Computed values

According to PET-OMat-S (machine-learned potential), Mn4Ru8SbAs3 (space group Pm-3m) (-0.75% uniaxial strain along [001]) has a cell volume per atom of 14.1 Å³/atom.
At the HSE level, ordered Si0.5Ge0.5 (space group P-6m2) (+0.75% isotropic strain within the (10-10) plane) shows a theoretical smallest valence-to-conduction band gap at the same k-point of 1.423 eV, an E(ε) − E(0) of 1.430 meV atom⁻¹ and a half-trace of the in-plane stress tensor (compression negative) of 1.496 GPa.
At the PET-OMAD-S (machine-learned potential) level, AlBi3Mo4N12 (space group C2) shows a formation energy from the elements of -0.12 eV per atom.
According to HSE, PbCuLa (space group P63mc) (-0.75% isotropic strain within the (10-10) plane) has a cell volume per atom of 25.3 Å³/atom.
At the r2SCAN+rVV10 level, Pt2SnZrSe8 (space group C2/m) shows a mass per unit volume of 7.034 g/cm3, an average nearest-neighbor distance ⟨dNN⟩ of 2.566 Å, a length of lattice vector a of 12.04 Å, a unit-cell parameter b of 7.526 Å, a c of 14.12 Å and a lattice angle β of the conventional cell of 114.6 °.
At the GGA-PBEsol level, In3Rh (space group Pnma) (4 GPa) shows a cell volume per atom of 19.6 Å³/atom.
At the GGA-PBEsol level, NiTaSi3 (space group Cmmm) shows a N(E) within ~0.2 eV of EF of 0.477 states/eV per atom.
According to TASK, HgCdMg2Te4 (space group I-4) (+3% isotropic strain within the (001) plane) has an electron band mass of 0.25 m_0.
At the r²SCAN level, Tl3SeO3F3 (space group R3m) (remark: doubtful) shows a hole effective mass (harmonic mean over directions) of 2.259 m_0.
According to HSE, Gd6CoTe2 (space group P-62m) (-1% uniaxial strain along [0001]) (remark: doubtful) has a theoretical electronic band gap of 0.00 eV.
According to BLYP, half-Heusler HfNiSn (space group F-43m) has a cell volume per atom of 19.8 Å³/atom. In experiments on HfNiSn (F-43m), the volume is 18.76 Å³/atom (diffraction).
According to LDA, PtTi2S6 (space group P-3m1) (remark: doubtful: the gap is so narrow that the bands may be crossed or inverted) has a theoretical electronic band gap of 0.02 eV.